Simulation summary

## SrHg5Bi4 in P-3m1
DFT-LDA results
calculated band gap Eg: 0.00 eV

## RuAlMo₄N₂ in P6̄m2, no. 187, uniaxial strain ∥ [112̄0]: -1.5%
MS1 results
calculated band gap Eg: 0.00 eV

## MgNa₂H₄ in I4/mmm, no. 139
TASK results
me*: 0.60 mₑ

## gallium niobate in C2/m, no. 12
DFT (PBEsol) results
formation energy: -2.45 eV per atom

## VTi₂SSe₅ in P3m1, no. 156, at the lattice parameters of Hf₂VSSe₅
MS2 results
magnetic moment: 0.12 μB per atom

## Os₂LaGe₂ in I4/mmm, no. 139
PBEsol+SOC results
DOS near EF (about ±0.2 eV): 0.573 states/eV per atom

## Mn₂HgMgTe₄ in R3m, no. 160
HSE06 hybrid DFT results
remark: not the ground state
formation energy: -0.68 eV per atom

## La2Ni2Ag in Cmmm
r²SCAN-L results
DOS near EF (about ±0.2 eV): 0.779 states/eV per atom

## Cu₃RhLa₄ in Pmm2, no. 25
DFT (PBEsol) results
DOS near EF (about ±0.2 eV): 0.955 states/eV per atom
modulus of rigidity (Hill average): 13.61 GPa
E_VRH: 37.84 GPa
Poisson's ratio from the Hill-averaged bulk and shear moduli: 0.390
longitudinal wave speed cL in a polycrystal: 3.178 km/s
polycrystalline shear wave velocity: 1.349 km/s

## mercuric oxide in I4/mmm, no. 139
OFR2 results
atomic volume: 14.3 Å³/atom
measured: HgO (Imm2): volume = 16.13 Å³/atom (diffraction)

## SrMnNiGe2 in F222, F222 order
r²SCAN+rVV10 results
formation energy: -0.49 eV per atom

## AlCuBe₂Te₄ in I4̄2m, no. 121
HSE06 hybrid DFT results
atomic volume: 24.9 Å³/atom

## YNaKCsCl₆ in F4̄3m, no. 216
TPSS results
remark: doubtful
hole eff. mass (directional harmonic avg.): 1.819 mₑ

## CrVAs₂ in Pmc2₁, no. 26
HSE06 hybrid DFT results
atomic volume: 14.1 Å³/atom

## PbPu₃ in P4mm, no. 99
PET-OMat-S (machine-learned potential) results
formation energy: -0.17 eV per atom

## Pd3Ni3Ag2AuSn6 in R3, +1% biaxial strain in the (10-10) plane
HSE06 hybrid DFT results
DOS near EF (about ±0.4 eV): 0.273 states/eV per atom
strain energy per atom: 1.725 meV/atom
mean in-plane stress (negative in compression): 1.626 GPa